DFT results

DD-r²SCANH with spin-orbit coupling run on K2W2O7 (#14) finished: difference between the lowest direct and fundamental band gaps (E_dir − Eg) in DD-r2SCANH = 0.63 eV
r²SCAN run on ZnBe4Se5 (#82) finished: formation enthalpy = -0.91 eV per atom
HSEsol run on YOCl (#166) finished: cell volume per atom = 19.9 Å3/atom; vs experimental value: YOCl (P4/nmm): volume = 16.75 Å³/atom (diffraction)
G₀W₀@r²SCAN run on CaNiBN (P4/nmm), start: r²SCAN finished: τe at 2 eV (G₀W₀) = 4.8 fs, mean free path for inelastic scattering of 2 eV electrons at the G0W0 level = 2.9 nm, G0W0 hole lifetime at 2 eV = 8.0 fs, inelastic scattering length of holes at 2 eV in the G0W0 approximation = 1.3 nm, mean free path for inelastic scattering of 5 eV electrons at the G0W0 level = 1.1 nm